CdIn<sub>2</sub>GeN<sub>4</sub> in Pmn2<sub>1</sub>, no. 31
functional: HSE06
theoretical VBM–CBM gap: 1.4 eV

Ga3AlN4 in Cm
functional: r2SCAN
theoretical VBM–CBM gap: 2.9 eV
observed: Ga3AlN4 (alloy, P63mc): band gap = 3.95 eV (film, 106 nm, 300 K, spectroscopic ellipsometry)